| Compound | Space group | System | Method | Remark | Result | experimental value |
|---|---|---|---|---|---|---|
| ZrV2Mo3 | Cmmm | lattice parameters set to TiV2Mo3 values | r²SCAN | - | density of states within about 0.2 eV of the Fermi level 0.929 states/eV per atom; Drude plasma energy (mean over directions) 7.159 eV; resistivity times mean free path, ρλ (mean over directions) 5.993 10⁻¹⁶ Ω m² | - |
| SiGe | P63mc | - | PBEsol | without LO-TO splitting | highest zone-center phonon frequency 407 cm-1 | Si0.5Ge0.5 (diamond-type random alloy, Fd-3m): highest zone-centre phonon = 490 cm⁻¹ (film, 300 K, Raman scattering) |
| AuBiO2 | C2/m | - | SevenNet-0 (machine-learned potential) | - | volume 18.7 Å³/atom | - |
| Al2AsBi | I-42d | - | LDA | without LO-TO splitting | highest zone-center phonon frequency 360 cm-1 | - |
| GeSc2STe3 | R3m | +1% biaxial strain in the (0001) plane | rev-vdW-DF2 | - | density of states within about 0.2 eV of the Fermi level 0.272 states/eV per atom | - |
| In3AsSb2 | P3m1 | - | r²SCAN | - | density of states within about 0.2 eV of the Fermi level 0.029 states/eV per atom | - |
| HgHfN2 | R-3m | - | PBEsol | doubtful | mean electron effective mass 0.39 m_e | - |
| Ti3N4 | R-3m | - | BEEF-vdW | without LO-TO splitting | highest zone-center phonon frequency 680 cm-1 | - |
| Ga2Al3 | R-3m | - | BLYP | - | density of states within about 0.2 eV of the Fermi level 0.448 states/eV per atom | - |
| Co4AlSi3 | Im-3m | - | HSE06 | - | density of states within about 0.4 eV of the Fermi level 0.117 states/eV per atom; spin polarisation near the Fermi level 39.41 %; shear modulus (Hill average) 114.8 GPa; Young's modulus (Hill average) 295.6 GPa; highest zone-centre vibration of the computed cell 410.1 cm⁻¹; largest spin moment on one atom 1.015 μB | - |
| tetradymite-type Bi2Te2Se | R-3m | +3% uniaxial strain along [1-100] | GFN1-xTB (tight binding) | - | volume 28.5 Å³/atom | - |
| Sc2TaNbO8 | P2 | - | PBEsol | - | lowest optical phonon at the zone centre (negative if imaginary) 125.0 cm⁻¹; mean electronic relative permittivity 5.289; long-wavelength refractive index (mean over directions) 2.300 | - |
| TeSe | C2 | - | PET-OMAD-S (machine-learned potential) | - | formation energy -0.02 eV/atom | - |
| CaAgGaAl2 | I4mm | - | PBEsol | without LO-TO splitting | highest zone-center phonon frequency 278 cm-1 | - |
| Zr3C2 | R-3c | - | PBEsol | - | formation energy -0.70 eV/atom | - |
| TiZrSSe3 | P3m1 | on the lattice of TiMoSSe3 | SCAN | - | calculated band gap 0.00 eV | - |
| Co2ZrGe2 | I4/mmm | under biaxial strain of +0.8% in the (110) plane | HSE03 | - | calculated band gap 0.00 eV | - |
| YPt2Zn | P4/mmm | - | HSE06 | - | calculated band gap 0.00 eV | - |
| Ag2ZnGeS2Se2 | Fmm2 | - | PBEsol | - | formation energy -0.31 eV/atom | - |
| Cs2O | Fm-3m | lattice parameters set to Rb2O values | HSE06 | - | calculated smallest direct gap 3.082 eV | unstrained Cs2O (R-3m): smallest direct gap = 2.2 eV (powder, 4.2 K, optical absorption) |
| Rb2AsCl5 | I4mm | - | PBEsol+D3(BJ) | doubtful | hole mass (harmonic mean over directions) 2.284 m_e | - |
| Sc2TaAsO8 | Cmmm | - | HISS | - | transverse speed of sound in a polycrystal 4.449 km/s; elastic Debye temperature 663.5 K | - |
| MgCd2Se3 | P-3m1 | - | r²SCAN | without LO-TO splitting | highest zone-center phonon frequency 266 cm-1 | - |
| LiCuGa2SeS3 | P1 | - | PBEsol | - | formation energy -0.79 eV/atom | - |
| BaSrAg2Zn2 | P-3m1 | - | r²SCAN | - | Drude plasma energy (mean over directions) 4.519 eV; Drude plasma energy (in the basal plane) 5.159 eV; Drude plasma energy (along c) 2.838 eV; resistivity times mean free path, ρλ (mean over directions) 18.15 10⁻¹⁶ Ω m²; resistivity times mean free path, ρλ (in the basal plane) 14.59 10⁻¹⁶ Ω m²; resistivity times mean free path, ρλ (along c) 35.45 10⁻¹⁶ Ω m² | - |
| BaTl2Te4 | P4/nbm | - | PBEsol | - | volume 36.5 Å³/atom | - |
| NbTa5C6 | P-3m1 | - | HSE06 | - | calculated band gap 0.00 eV | - |
| WMoSiGe3 | Cm | +1% uniaxial strain along [100] | HSEsol | - | density of states within about 0.2 eV of the Fermi level 0.082 states/eV per atom; energy relative to the unstrained cell 1.948 meV/atom; uniaxial stress, positive in tension 4.362 GPa | - |
| MgPtPdSi | F-43m | - | PBEsol | - | volume 14.3 Å³/atom | - |
| Al5Ga3O12 | P1 | - | PBEsol | doubtful: the cell isn't fully relaxed | mean electronic relative permittivity 3.898; long-wavelength refractive index (mean over directions) 1.974 | - |
| CaCl2 | Fm-3m | - | LDA | - | volume 23.1 Å³/atom | CaCl2 (Pnnm): volume = 28.09 Å³/atom (diffraction) |
| Ba4SrAu2S7O | Cm | +3% biaxial strain in (100), no Poisson relaxation | HSE06 | - | calculated band gap 1.19 eV | - |